LiIn (Fd-3m) by DFT (LDA) => isotropic shear modulus 17.2 GPa, isotropic Young's modulus 45.5 GPa, isotropic Poisson's ratio 0.327, elastic constant C11 50.4 GPa, elastic constant C12 40.4 GPa, elastic constant C13 40.4 GPa; vs expt.: C11 = 55.89 GPa (single crystal, 293 K, ultrasonic), C12 = 41.69 GPa (single crystal, 293 K, ultrasonic)
hexagonal GaN, r2SCAN-optimized structure by evGW0 => calculated least direct gap 3.64 eV; vs expt.: band gap = 3.39 eV (2H, direct)
Ti5Ge3 (P63/mcm) by SCAN => lattice constant a 7.522 Å, lattice constant c 5.171 Å; vs expt.: a = 7.556, c = 5.223 Å (polycrystal, powder XRD)
scheelite ZrGeO4 by RPBE => bulk modulus 184 GPa; vs expt.: bulk modulus = 238 GPa
NaMgF3 (Pnma, orthorhombic) by DFT (r2SCAN) => energy of formation -3.51 eV/atom; vs expt.: formation enthalpy = -1716 kJ/mol (298 K)
orpiment (As2S3) (P21/c, monoclinic) by vdW-DF3-opt2 => lattice constant a 4.112 Å, lattice constant b 9.485 Å, lattice constant c 12.275 Å, cell angle β 109.14 degrees; vs expt.: a = 4.263, b = 9.606, c = 12.184 Å (monoclinic alpha (orpiment), 300 K, P21/c setting, synchrotron powder XRD, on the paper's own axes)
chalcopyrite CuInSe2 (I-42d, tetragonal) by DFT (r2SCAN) => energy of formation -0.56 eV/atom; vs expt.: formation enthalpy = -200 kJ/mol, or -0.52 eV/atom
PrNi5 (P6/mmm, hexagonal) by DFT (r2SCAN) => energy of formation -0.23 eV/atom; vs expt.: formation enthalpy = -160.6 kJ/mol (CaCu5 type)
spinel Er2CdS4 by PBE0 (remark: 4f levels left out) => calculated band gap 2.78 eV; vs expt.: band gap = 1.8 eV (spinel)
X2-Y2SiO5 by revPBE+D3 (remark: of the electrons alone, at long wavelengths) => refractive index 1.87, birefringence 0.0300; vs expt.: refractive index = 1.8 (at 420 nm, at emission peak wavelength)
rhodochrosite (MnCO3) (R-3c) by revPBE+D3 (remark: D3 may have made this false) => calculated band gap 2.50 eV
wurtzite CdS (P63mc, hexagonal) by hybrid DFT (HSE06) (remark: without LO-TO splitting) => top optical phonon 296 cm-1; vs expt.: CdS (F-43m): highest zone-centre phonon = 246 cm⁻¹ (film, 4.1 nm, 100 K, in situ resonant Raman)
Mn3Si (Fm-3m, cubic) by SCAN => energy of formation -0.21 eV/atom; vs expt.: formation enthalpy = -103 kJ/mol, or -0.268 eV/atom (298 K)
Sr (Fm-3m, cubic) by vdW-DF2 => volume 54.5 Å³/atom; vs expt.: volume = 56.32 Å³/atom (diffraction)
monoclinic GeP by MACE-MPA-0 (a learned potential that was trained on PBE), at its own relaxed structure and not DFT's => volume 22.7 Å³/atom; vs expt.: volume = 20.75 Å³/atom (90 K, diffraction)
NaVSi2O6 (C2/c, monoclinic) by LAK => isotropic shear modulus 77.2 GPa, isotropic Young's modulus 193 GPa, isotropic Poisson's ratio 0.251, elastic constant C11 231 GPa, elastic constant C12 95.0 GPa, elastic constant C13 56.8 GPa
TlAgTe2 (I-4m2, tetragonal) by r2SCAN+rVV10 => energy of formation -0.04 eV/atom; vs expt.: formation enthalpy = -71.51 kJ/mol (298 K, EMF)
CsYHgSe3 (Cmcm, orthorhombic), r2SCAN+rVV10 optimized structure by DD-RSH-CAM with spin-orbit coupling => calculated least direct gap 2.85 eV; vs expt.: band gap = 2.54 eV (orthorhombic, single crystal, (001) face, measured on (001) crystal face)
rhombohedral Sm by OFR2 => longitudinal speed of sound 2.99 km/s, transverse speed of sound 1.75 km/s, Debye temperature 179 K; vs expt.: longitudinal speed of sound = 2.89 km/s, transverse speed of sound = 1.64 km/s, Debye temperature = 169 K (compiled low-temperature limit)
zinc-blende HgSe (F-43m) by vdW-DF2 => volume 34.1 Å³/atom; vs expt.: volume = 28.15 Å³/atom (diffraction)
USi2 (I41/amd, tetragonal) by r2SCAN0 => volume 19.2 Å³/atom; vs expt.: volume = 18.14 Å³/atom (diffraction)
Mo2BC (Cmcm, orthorhombic) by MS2 => elastic constant C33 593 GPa, elastic constant C44 179 GPa, elastic constant C66 185 GPa
CuCd(SeO3)2 (P21/c, monoclinic) by DFT-PBEsol => spin moment of Cu 0.59 μB
γ-TiAl (P4/mmm) by PBE0 => volume 16.3 Å³/atom
γ-CuBr (F-43m) by DFT-PBEsol => energy of formation -0.22 eV/atom; vs expt.: formation enthalpy = -105.02 kJ/mol, or -0.54423 eV/atom (298 K)
ZrI3 (Pmmn, orthorhombic) by r2SCAN+rVV10 => lattice constant a 6.627 Å, lattice constant b 12.664 Å, lattice constant c 7.317 Å; vs expt.: a = 6.679, b = 12.594, c = 7.292 Å (293 K, diffraction, on the paper's own axes)
Sc3CrO6 (R-3, rhombohedral) by BLYP => highest phonon at Γ with LO-TO splitting 681 cm⁻¹
dwornikite (NiSO4·H2O) by HSE06+D3, Reuss's bound, as under hydrostatic pressure (remark: D3 may have made this false; near a switch in D3) => bulk modulus 65 GPa; vs expt.: bulk modulus = 60 GPa (monoclinic kieserite type (alpha), high-pressure crystallography)
zircon-type CeVO4 by r2SCAN+D3 => spin moment of Ce 0.85 μB
rock-salt AgBr (Fm-3m, cubic) by DFT-PBE => TO phonon at Γ 67.6 cm⁻¹; vs expt.: zone-centre TO phonon = 79 cm⁻¹ (NaCl type)
PbCl2-type ThS2 by DFT-PBEsol => lattice constant a 7.191 Å, lattice constant b 4.225 Å, lattice constant c 8.553 Å; vs expt.: a = 7.263, b = 4.267, c = 8.617 Å (diffraction, on the paper's own axes)
Ba3Sr2Ti5O15 (C2/m, monoclinic) by SCAN => lattice constant a 16.762 Å, lattice constant b 5.593 Å, lattice constant c 6.848 Å, cell angle β 105.80 degrees